Simulation summary

formula	symmetry	system	functional	remark	result	observed
Sc$_2$ZrIn	P4/mmm, no. 123	-	HSE06 hybrid DFT	-	incompressibility 76 GPa	-
RuCo$_2$Ni	Cm, no. 8	external pressure of 16 GPa	r2SCAN meta-GGA	-	D(E) averaged from about 0.2 eV below to about 0.2 eV above E$_F$ 1.047 states/eV per atom; ⟨v$_F$⟩ 2.940 10⁵ m/s; spin polarisation of the electronic states near the Fermi level -28.00 %; maximum site-projected spin moment 1.817 μB	-
PtNb$_2$Se$_6$	C2/m, no. 12	external pressure of 3 GPa	r2SCAN+D3(BJ)	-	D(E) averaged from about 0.2 eV below to about 0.2 eV above E$_F$ 0.176 states/eV per atom	-
C$_3$F$_6$	P$\bar{1}$, no. 2	-	r2SCAN+D3(BJ)	-	volume per atom 12.3 Å³/atom	-
La$_4$SeS$_3$O$_4$	Cm, no. 8	external pressure of 4 GPa	PBEsol+D3	-	conduction-band effective mass 0.50 m0	-
C$_6$Cl$_2$N$_2$S$_4$	P2$_1$/c, no. 14	external pressure of 2 GPa	r2SCAN+D4	-	hole eff. mass (directional harmonic avg.) 2.214 m0	-
FePt$_5$	C2/m, no. 12	-	DFT (PBEsol)	doubtful: the run may have ended in a false, metastable or unconverged electronic or spin state	D(E) averaged from about 0.2 eV below to about 0.2 eV above E$_F$ 2.023 states/eV per atom	-
SnO$_2$	Fd$\bar{3}$m, no. 227	-3.6% [110] uniaxial strain	rigid-ion Morse (force field)	-	volume per atom 14.9 Å³/atom	unstrained SnO2 (P42/mnm): volume = 11.91 Å³/atom (diffraction)
Ti$_2$Co$_8$Zn$_3$InGa$_2$	I4/mmm, no. 139	with the lattice vectors of Ti$_2$Rh$_8$Zn$_3$InGa$_2$	r2SCAN meta-GGA	-	D(E) averaged from about 0.4 eV below to about 0.4 eV above E$_F$ 0.578 states/eV per atom	-
CaZn$_7$O$_8$	P3m1, no. 156	-	vdW-DF-cx	-	conduction-band effective mass 0.20 m0	-
YOI	R$\bar{3}$m, no. 166	(0001) plane strained biaxially by +1.2%	rev-vdW-DF2	-	conduction-band effective mass 1.28 m0	-
Ca2CrO3I	P4/nmm	-	r2SCAN+rVV10	-	hole eff. mass (directional harmonic avg.) 3.204 m0; Hill shear modulus 36.39 GPa; VRH-averaged elastic modulus E 89.71 GPa; elastic modulus C$_{11}$ 187.9 GPa; elastic modulus C$_{12}$ 51.52 GPa; elastic modulus C$_{13}$ 20.03 GPa	-
Nb$_2$Co$_3$Al$_3$	P4mm, no. 99	+1.5% [110] uniaxial strain	v2-sregTM	-	D(E) averaged from about 0.2 eV below to about 0.2 eV above E$_F$ 0.705 states/eV per atom	-
Ba2CoNi3P8	P-4m2	-	HSE06 hybrid DFT	-	calculated energy gap 0.00 eV	-
GaAl$_5$SbAs$_5$	Pmm2, no. 25	+1.5% [100]/[010] shear strain	DFT (PBEsol)	-	hole eff. mass (directional harmonic avg.) 0.222 m0; strain energy 0.442 meV per atom; σ$_{shear}$ 0.395 GPa	-
Na$_2$LiFeH$_6$	Fm$\bar{3}$m, no. 225	-	r2SCAN meta-GGA	-	volume per atom 8.9 Å³/atom	-